InTe in P6₃/mmc, #194
functional: HSE06@PBE
calculated band gap: 0.7 eV
experiment: InTe (P63/mmc): band gap 2.1 eV (film, 1 layer, scanning tunnelling spectroscopy)

DyNiIn3 in Pm-3m
functional: DFT-PBE
atomic volume: 21 Å³/atom

CoMn in P-6m2
functional: LAK
remark: doubtful: it includes the strain energy of another functional's geometry
formation energy per atom: 0.9 eV atom⁻¹

AlN in P6₃/mmc, #194
functional: DFT-PBE
calculated band gap: 1.9 eV
experiment: AlN (phase not stated): band gap 6.28 eV (5 K, direct, optical absorption)

WSeTe in P3̄m1, #164, +2% (0001) biaxial strain
functional: HSE06@PBE
calculated smallest direct gap: 1.468 eV

hexagonal-diamond Ge in P63/mmc
functional: vdW-DF-cx
incompressibility: 62 GPa
experiment: Ge (Fd-3m): bulk modulus 77 GPa (experimental reference value)

Pb₂ZrTiO₆ in Pmm2, #25, +1.2% (010) biaxial strain
functional: DFT-PBE
remark: doubtful
hole effective mass mh* harmonically averaged over directions: 0.587 m_0

PbAs2Sb2O9 in I4/mmm, at 10 GPa
functional: PET-OMat-S (machine-learned potential)
atomic volume: 12 Å³/atom

ordered Ta₀.₅Nb₀.₅O₂ in Pmmm, #47, 9 GPa
functional: DFT-r2SCAN
lattice constant a: 2.845 Å
b-axis lattice constant: 6.936 Å
c lattice constant: 6.942 Å
mass density: 8.190 g cm⁻³
avg. NN distance rNN: 1.981 Å
shortest O–neighbor distance in the first coordination shell: 1.959 Å

Zn₂Pd₃ in Fmmm, #69
functional: DFT-PBE
remark: doubtful: it relaxed to a cell whose proportions differ from the given one's by over 8%
electronic DOS in a window of about ±0.4 eV centered on the Fermi energy: 0.310 states/eV per atom

SrLiSn in P6₃/mmc, #194, +1% (0001) biaxial strain
functional: DFT (LDA)
atomic volume: 27 Å³/atom

SnMoS₄ in P2/m, #10
functional: r2SCAN+rVV10
atomic volume: 21 Å³/atom

GaAlB₂N₄ in P6̄m2, #187
functional: MACE-MPA-0+D3(BJ) (machine-learned potential)
remark: without LO-TO splitting
highest Γ-point phonon frequency: 1176 cm-1

Mn₂Co₅Pt in P4/mmm, #123
functional: DFT-PBEsol
remark: doubtful
net magnetic moment μ: 0.6 Bohr magnetons per atom

SrZrO₃ in P4mm, #99
functional: GW (G0W0@LDA)
calculated smallest direct gap: 5.640 eV

ordered Sn₀.₃₇₅Si₀.₁₂₅Ge₀.₅ in Cm, #8, -2.25% axial strain in the [010] direction
functional: GFN1-xTB (tight binding)
energy difference ΔE with respect to the unstrained lattice: 2.492 meV per atom
uniaxial stress (tension positive): -1.210 GPa

ScFe₃Mn₃Sn₆ in P6mm, #183, +1.5% (0001) biaxial strain
functional: SevenNet-0 (machine-learned potential)
energy difference ΔE with respect to the unstrained lattice: 4.038 meV per atom
average in-plane stress (tensile positive): 2.405 GPa

AuCuMn₂Sb₂ in Cm, #8
functional: DFT-PBE
lattice constant a: 7.642 Å
b-axis lattice constant: 4.440 Å
c lattice constant: 7.675 Å
mass density: 8.268 g cm⁻³
avg. NN distance rNN: 2.658 Å
conventional unit-cell parameter β: 108.7 deg

ScInSi₂O₇ in C2/c, #15
functional: r2SCAN+rVV10
calculated band gap: 4.2 eV

NaAuH₂O₂ in Pm, #6
functional: DFT-PBE
calculated band gap: 0.0 eV

Li₈CrO₆ in R3̄, #148
functional: DFT-PBEsol
mass density: 2.829 g cm⁻³
avg. NN distance rNN: 1.903 Å
lattice constant a: 5.309 Å
c lattice constant: 14.69 Å
average Cr-site bond length (6 nearest neighbors): 1.961 Å

KScBiTaO6 in P4mm
functional: DFT-PBE
CBM effective mass: 0.56 m_0

Cs₂HfCl₆ in Fm3̄m, #225, +3% (110) biaxial strain
functional: DFT-HSE06
calculated smallest direct gap: 5.195 eV
experiment: unstrained Cs2HfCl6 (Fm-3m): optical gap 5.6 eV (powder, photoluminescence excitation maximum of the intrinsic 375 nm emission)

SnGeSi₂O₈ in P2/m, #10, -1.2% (001) biaxial strain
functional: DFT-r2SCAN
calculated smallest direct gap: 3.032 eV

body-centered tetragonal Sn in I4/mmm, #139, +2.4% (110) biaxial strain, out-of-plane dimension fixed
functional: DFT (LDA)
remark: doubtful
energy difference ΔE with respect to the unstrained lattice: 10.99 meV per atom

Na₂SeO₄ in Fddd, #70
functional: DFT (LDA)
atomic volume: 13 Å³/atom
experiment: volume 13.94 Å³/atom (diffraction)

TaMo₂ in Fmmm, #69
functional: DFT-PBE
mass density: 12.49 g cm⁻³
avg. NN distance rNN: 2.727 Å
lattice constant a: 3.205 Å
b-axis lattice constant: 4.596 Å
c lattice constant: 13.46 Å
average Ta-site bond length (8 nearest neighbors): 2.794 Å

WReS4 in P21/m, at 6 GPa
functional: vdW-DF-cx
electronic DOS in a window of about ±0.4 eV centered on the Fermi energy: 0.279 states/eV per atom

Fe₂PtNi in P2/m, #10
functional: optB88-vdW
formation energy per atom: -0.1 eV atom⁻¹

Ba₂MnHgS₄ in P4/mmm, #123
functional: PET-OMat-S (machine-learned potential)
formation energy per atom: -1.2 eV atom⁻¹

AsPSe₃ in C2/m, #12
functional: r2SCAN+rVV10
atomic volume: 23 Å³/atom

pyrite-type ZnSe₂ in Pa3̄, #205
functional: DFT (LDA)
atomic volume: 20 Å³/atom